According to DFT-r2SCAN, trigonal CoBi2O6 (P-31m) (+2.4% [0001] uniaxial strain, lateral dimensions fixed) (remark: doubtful: two programs disagree under PBEsol) has a magnetic moment per atom of 0.3 Bohr magnetons per atom.
At the DFT-HSE06 level, tetragonal silver gallium oxide (I-42d) ([110] axis strained uniaxially by +1.2%) shows a cell volume per atom of 14 A^3/atom. As measured, unstrained AgGaO2 (Pna21) has a volume of 13.59 Å³/atom (293 K, diffraction).
At the DFT-HSE06 level, orthorhombic ordered Hf0.5Ti0.5Se2 (Pmn21) shows a calculated bandgap of 0.7 eV.
At the PET-OMAD-S (machine-learned potential) level, LaPt2As2 (I4/mmm) shows a minimum optical phonon frequency ω_min at the Γ point (imaginary modes negative) of 52.83 1/cm.
According to r²SCAN+rVV10, orthorhombic SrClI (Pnma) has a minimum optical phonon frequency ω_min at the Γ point (imaginary modes negative) of 63.27 1/cm.
According to DFT-r2SCAN, tetragonal SrMgPd2Zn (I-4m2) has a ρλ product along [001] of 18.11 10⁻¹⁶ Ω m².
At the SevenNet-0 (machine-learned potential) level, cubic Ba2InPO6 (Fm-3m) shows a cell volume per atom of 13 A^3/atom.
At the HSE06+D3(BJ) level, trigonal HfNbSe2Te2 (P-3m1) (at the lattice parameters of HfTiSe2Te2) (remark: without LO-TO splitting) shows a highest-frequency Γ mode without LO–TO splitting of 296 1/cm.
At the PET-OMAD-S (machine-learned potential) level, tetragonal BaSr2SnO (P4/mmm) shows a cell volume per atom of 28 A^3/atom.
According to HSE03, hexagonal Ti4PdInC2 (P-6m2) has a density of states within about 0.2 eV of the Fermi energy of 0.571 states/eV per atom.
According to DFT-PBEsol, rhombohedral potassium niobate (R3m) ([1-100] axis strained uniaxially by -1.5%) has an ε(0) of 96. As measured, unstrained KNbO3 (Amm2) has a static permittivity of 1000 (single crystal, component paired with r42).
At the DFT-HSE06 level, Ti6Mn3TlIn2 (Cmmm) shows a ΔEf of 0.1 eV atom⁻¹.
At the DFT-r2SCAN level, monoclinic Rb2GeCl2Br4 (C2/m) shows an effective mass of electrons of 0.43 m0.
According to DFT-r2SCAN, trigonal TiNb2Au9 (P-3m1) (remark: doubtful: two programs disagree under PBEsol) has a density of states within about 0.4 eV of the Fermi energy of 0.852 states/eV per atom and a maximum local spin moment of 1.819 μB.
According to DFT-HSE06, HfNbInAl (P4mm) has a density of states within about 0.2 eV of the Fermi energy of 0.347 states/eV per atom, an avg. Fermi velocity vF of 5.076 10⁵ m/s, a G_Hill of 68.83 GPa, a Young's modulus (Voigt–Reuss–Hill average) of 174.8 GPa, a C11 of 254.3 GPa and a C12 of 57.43 GPa.
At the DFT-PBEsol level, CsKH2S2 (Pm) (+1% biaxial strain in the (100) plane) shows a strain energy per atom of 0.232 meV per atom and a ⟨σ∥⟩ (tension positive) of 0.152 GPa.